RbSb2 in C2/m | r2SCAN+rVV10 | average volume per atom: 40.0 A^3/atom
gamma-aluminum oxyhydroxide in Cmc21 | PBE0 | calculated min. direct gap: 7.98 eV | calculated density: 3.10 g/cm³ | energy above the lowest-energy combination of other phases: -23 meV per atom [experiment: AlO(OH) (diaspore, Pnma): density 3.38 g/cm³ (298 K)]
LaCl2F in P63/mmc | DFT-HSE06 | calculated energy gap: 5.88 eV
Au4Al intermetallic in P4/mnc | DFT-r2SCAN | calculated density: 14.53 g/cm³ | energy above the lowest-energy combination of other phases: 107 meV per atom | cohesive energy: 3.56 eV atom⁻¹ | electronic density of states at the Fermi level N(E_F): 0.34 per eV per atom [experiment: Au4Al (cubic, P4132): density 16.2 g/cm³]
Ba5GeO3 in Cmcm | DFT-r2SCAN | G: 20 GPa | Young modulus: 52 GPa
calcium platinum germanide (CaPtGe) in Pnma | the RPA on formation and cohesion (on PBEsol's orbitals) | RPA-calculated E_form: -0.88 eV atom⁻¹
NbSe2Br2 in C2/m | r2SCAN+D4 | average volume per atom: 26.2 A^3/atom [experiment: volume 25.58 Å³/atom (293 K, diffraction)]
PbMoTeO6 in P-421m | DFT-r2SCAN | magnetic moment: 0.00 μB/atom
Y2Hf5O13 in P1 | DFT-PBE | average volume per atom: 12.2 A^3/atom
lithium palladium germanide (Li2PdGe2) in I41/amd | derived from the RPA on formation and cohesion (on PBEsol's orbitals) | ΔE_f per Li atom (RPA): -1.03 eV
LaCo2Pt3 in P6/mmm | DFT-PBE | calculated density: 13.47 g/cm³ | energy above the lowest-energy combination of other phases: 131 meV per atom | cohesive energy: 5.64 eV atom⁻¹ | electronic density of states at the Fermi level N(E_F): 1.43 per eV per atom
ZnAsO2F in P1 | HSE06+D3 | average volume per atom: 14.3 A^3/atom
HoTaOs2 in Fm-3m | DFT-PBE | E_f: -0.23 eV atom⁻¹
cobalt platinum oxide (CoPtO3) in R3c | r2SCAN+U | magnetic moment: 0.00 μB/atom
cesium copper antimonide (CsCu2Sb) in I41/amd | HSEsol | calculated min. direct gap: 1.62 eV | calculated density: 4.81 g/cm³
lutetium silver telluride (LuAgTe2) in P-421m | r2SCAN+rVV10 | average volume per atom: 28.1 A^3/atom
NaB2F7 in C2/c | DFT-PBE | average volume per atom: 15.4 A^3/atom
silver telluride in P212121 | DFT-PBE | E_f: -0.06 eV atom⁻¹ [experiment: Ag2Te (monoclinic, P21/c): formation enthalpy -36 kJ/mol (298 K)]
potassium cobalt fluoride (K2Co2F9) in P3m1 | r2SCAN+U | E_f: -2.29 eV atom⁻¹
Ag2Be3Te4 in P-4m2 | DFT-r2SCAN | average volume per atom: 23.2 A^3/atom
MnNb2O6 in C2/m | a learned potential, which relaxed it where DFT didn't | MLIP-relaxed volume: 12.58 A^3/atom | formation energy (MLIP relaxation, no DFT): -2.722 eV atom⁻¹ | energy above hull after MLIP-only relaxation: -11 meV per atom
thallium(I) sulfide in Fd-3m | r2SCAN+rVV10 | magnetic moment: 0.00 μB/atom
palladium platinum rhodium oxide (PdPt2RhO6) in Cmmm | DFT-r2SCAN | average volume per atom: 11.4 A^3/atom
scandium copper gold silicide (Sc3Cu2AuSi3) in P-62m | DFT-r2SCAN | average volume per atom: 16.3 A^3/atom
V2CN in P63/mmc | DFT-r2SCAN | E_f: -0.91 eV atom⁻¹
Heusler DyPd2In | DFT-r2SCAN (remark: 4f levels left out) | calculated energy gap: 0.00 eV
holmium indium sulfide (HoInS3) in R32 | DFT-HSE06 (remark: 4f levels left out) | calculated min. direct gap: 2.32 eV
Th3P4-type Th3As4 | DFT-r2SCAN | average volume per atom: 25.2 A^3/atom
EuB2O3F2 in P-3 | DFT-r2SCAN | average volume per atom: 11.0 A^3/atom
Mg4Bi3 intermetallic in P63/mmc | DFT-PBE | E_f: -0.16 eV atom⁻¹
dysprosium magnesium germanide (Dy3Mg6Ge5) in R-3m | DFT-r2SCAN | average volume per atom: 21.9 A^3/atom
manganese tin chloride (MnSnCl4) in Fdd2 | a study of an altermagnet's splitting in HSE06 (with r2SCAN+U+rVV10's k-mesh correction) | average altermagnetic splitting ⟨ΔE⟩ from HSE06: 0.030 eV